ordered Mg0.75Cd0.25S0.25Te0.75 (#160) by PBEsol+D3(BJ) → energy of formation -0.76 eV/atom
CuHg7 (#69) by PBEsol → energy of formation 0.09 eV/atom
Ag2Cs2HfSSe3 (#1) by MACE-MPA-0 (machine-learned potential) → energy of formation -1.02 eV/atom
MgZnSeTe (R3m) by PET-OMAD-S (machine-learned potential) → energy of formation -0.79 eV/atom
Nb4InSiC2 (P-6m2) by r2SCAN → energy of formation -0.59 eV/atom
Mo3Pd2V3 (#155) by optB88-vdW (remark: doubtful: it includes the strain energy of another functional's geometry) → energy of formation -0.03 eV/atom
Cu2MnSiSe4 (Fmm2) by SevenNet-0 (machine-learned potential) → energy of formation -0.35 eV/atom
BaO3P (#12) by MACE-MPA-0 (machine-learned potential) → energy of formation -2.12 eV/atom
GaGeKS2Se2 (#5) by PBEsol+D3(BJ) → energy of formation -0.75 eV/atom
ordered In0.2Ga0.8Sb0.4As0.6 (#160) by r2SCAN → energy of formation -0.29 eV/atom
Si4TaZr5 (#83) by HSE06 → energy of formation -0.95 eV/atom
NiTi3VZn (#44) by r²SCAN+rVV10 → energy of formation -0.16 eV/atom
GeReRhRu (#216) by WC (remark: doubtful: it includes the strain energy of another functional's geometry) → energy of formation 0.32 eV/atom
ordered Cd0.5Hg0.5Se0.25S0.5Te0.25 (#6) by r2SCAN → energy of formation -0.47 eV/atom
LaPd2Ga (R-3m) by optB86b-vdW → energy of formation -0.83 eV/atom
Hf2O5SZn2 (#1) by PBEsol → energy of formation -2.36 eV/atom
HfGeTe (P4/nmm) by LDA → energy of formation -0.76 eV/atom
AcAg2BS4 (#23) by PET-OMat-S (machine-learned potential) → energy of formation -0.87 eV/atom
N4RuVZr2 (#156) by PBEsol → energy of formation -0.90 eV/atom
NaSeTeY (#160) by WC → energy of formation -1.52 eV/atom
La3RuSb (Pm-3m) by SCAN → energy of formation -0.66 eV/atom
In2PtAg (P4/mmm) by PET-MAD-S 1.6 (machine-learned potential) (remark: doubtful: it relaxed to a cell whose proportions differ from the given one's by over 8%) → energy of formation -0.24 eV/atom
MgLu2SiO6 (I4/m) by HSE06 → energy of formation -3.21 eV/atom
Pd3Zr (#221) by revTPSS → energy of formation -0.82 eV/atom; vs experiment: Pd3Zr (P63/mmc): formation enthalpy -338 kJ/mol, or -0.875 eV per atom